DFT results

Within r²SCAN, monoclinic CdMgSSe2Zn (space group C2) is found to have a static dielectric constant of 8.5.
rhombohedral perovskite KNbO3 (-1% biaxial strain in the (0001) plane) was studied in GGA-PBEsol, where its volume equals 12.7 Å³/atom. When unstrained KNbO3 (P4mm) is measured, the volume is 12.98 Å³/atom (diffraction).
Within PET-OMat-S (machine-learned potential), Ga3Al2AsP4 (space group Imm2) is found to have an elastic Debye temperature of 430.4 K.
Within r²SCAN, trigonal AlAs2In3Sb2 (space group P3m1) (-1% uniaxial strain along [0001]) is found to have a mean transverse strain of 0.232 %.
CsHSe (space group Pm) was studied in rev-vdW-DF2, where its lattice constant a equals 4.026 Å, its lattice constant b equals 4.634 Å, its lattice constant c equals 4.571 Å, its density equals 4.146 g/cm³, its mean distance to the nearest neighbour equals 2.043 Å and its β of the conventional cell equals 91.21 °.
Within r2SCAN+SOC, SrMgAu2Sn2 (space group P-3m1) is found to have a volume of 23.9 Å³/atom.
Within HSE, rhombohedral ordered PbGe0.5Sn0.5 (space group R-3m) is found to have a formation energy of 0.21 eV/atom.
Within WC, rhombohedral C3Mo2NbTa (space group R3m) (remark: doubtful: it includes the strain energy of another functional's geometry) is found to have a formation energy of -0.31 eV/atom.
BaZnGa2Al (space group I-4m2) was studied in optB88-vdW (remark: doubtful: it includes the strain energy of another functional's geometry), where its formation energy equals -0.43 eV/atom.
cubic AlCuNiW (space group F-43m) was studied in AM05+SOC, where its density of states within about 0.2 eV of the Fermi level equals 1.046 states/eV per atom.
tetragonal RbSe2V (space group I-4m2) was studied in HSE (remark: without LO-TO splitting), where its highest zone-center phonon frequency equals 313 cm-1.
Within HSE, Ni2Ge (space group P63/mmc) (+1% biaxial strain in the (11-20) plane) (remark: without LO-TO splitting) is found to have a highest zone-center phonon frequency of 300 cm-1.